InGa2AlAs4 (space group P-42m), Pb substituting for In, 1 in 4 by DFT-LDA (remark: doubtful: it includes the strain energy of another functional's geometry) -> ΔE_sub 1.48 eV
magnesium gold nitride Mg3AuN (space group Pm-3m) by HSEsol -> density of states within about 0.4 eV of the Fermi energy 0.264 states/eV per atom
ZrNi2Si6 (space group Immm) by DFT-LDA -> density of states within about 0.4 eV of the Fermi energy 0.413 states/eV per atom
Cd6SeTe5 (space group R3), copper dopant on a cadmium site (site 4 of 4), sublattice concentration 1/12 by PBE0 (remark: doubtful: a missing or small moment may come from starting with too little spin, or none) -> theoretical largest E_g near the Fermi energy 1.268 eV, net spin magnetisation per cell 0.000 μ_B, maximum spin magnetic moment on a single atom 0.000 μ_B
AlBN2 (space group Pc) by r2SCAN meta-GGA -> formation energy from the elements -1.27 eV/atom
intermetallic Ag4CuIn (010) (space group Amm2), 7.4 Å thick film by r2SCAN meta-GGA -> theoretical energy gap 0.00 eV
yttrium platinum silicide Y2PtSi (space group P21/m) by DFT (PBEsol) (remark: without LO-TO splitting) -> maximum zone-center phonon frequency (no LO-TO splitting) 266 cm-1
Au3Te6BrCl2 (space group P1) by BEEF-vdW -> mean atomic volume 31.4 Å³ per atom
Cr2Ag2SbS6 (space group C2/m) by PBEsol+DMFT -> max. long-lived d moment (PM state) 2.925 μ_B, highest instantaneous on-site magnetic moment of the d electrons 3.179 μ_B
hafnium zirconium niobium sulfide Hf2ZrNb2S10 (space group P3m1), neutral sulfur monovacancy (site 6 of 10), pure-element reservoirs, 45-atom supercell by r2SCAN+D3(BJ) -> energy of formation 3.89 eV
δ-lithium aluminum oxide (110), 9.6 Å thick film by HSE06 hybrid DFT -> theoretical energy gap 5.20 eV
barium yttrium oxide (space group Fd-3m), neutral yttrium self-interstitial, 28-atom simulation cell by AM05 (remark: doubtful: the moment doesn't fit the electron count, so bands are partly filled on this k-mesh) -> theoretical largest E_g near the Fermi energy 2.319 eV, theoretical energy gap between occupied and unoccupied states 0.000 eV
Ba2MgTeO6 (space group Fm-3m), V substituting for Te, 1 in 4 by HSE06 hybrid DFT -> theoretical largest E_g near the Fermi energy 2.650 eV, theoretical energy gap between occupied and unoccupied states 0.601 eV, net spin magnetisation per cell 1 μ_B, maximum spin magnetic moment on a single atom 0.175 μ_B
Rb2CuCl2Br2 (space group P21/c) by HSE06 hybrid DFT -> theoretical largest E_g near the Fermi energy 2.965 eV; vs measured: Rb2CuCl2Br2 (Cmce): optical gap = 1.88 eV (powder, called the band gap by the source)
In4AlAs3Sb2 (11-20) (space group R3m), 8.7 Å thick film by HSE06 hybrid DFT -> E_vac − E_VBM 5.19 eV
Cd4Zn3S6Se (space group R3m), neutral cadmium monovacancy (site 2 of 4), pure-element reservoirs, 42-atom supercell by PET-OMat-S (machine-learned potential) -> energy of formation 3.40 eV
chromium gallium nitride Cr3GaN (space group R-3m), cadmium dopant on a gallium site, sublattice concentration 1/7 by HSE06 hybrid DFT -> ΔE_sub 1.55 eV
CdSiN2 (space group Pna21), oxygen dopant on a nitrogen site (site 2 of 2), sublattice concentration 1/16 by HSE06 hybrid DFT -> theoretical largest E_g near the Fermi energy 2.260 eV, theoretical energy gap between occupied and unoccupied states 0.000 eV
NiV2S4 (space group C2/m), (010) surface, 7.9 Å film by SevenNet-l3i5 (machine-learned potential) -> surface formation energy 0.64 J/m2
titanium indium nitride Ti6In2N (space group P4/mmm), tin dopant on an indium site, sublattice concentration 1/8 by r2SCAN meta-GGA -> density of states within about 0.4 eV of the Fermi energy 1.091 states/eV per atom
Zr2TiS6 (space group C2/m), sheet, 1 layer by HSE06+D3 -> E_vac − E_VBM 6.82 eV
niobium vanadium carbide NbV2C2 (space group R-3m), (11-20) surface plane, 7.5 Å thick film by DFT-LDA -> net magnetization 0.08 μ_B/atom
indium(III) sulfide, arsenic dopant on a sulfur site (site 3 of 3) in a sheet, sublattice concentration 1/12 by vdW-DF2 (remark: doubtful) -> electron affinity (EA) 5.78 eV
intermetallic TiMo11 (space group C2/m) by r2SCAN meta-GGA -> density of states within about 0.4 eV of the Fermi energy 0.532 states/eV per atom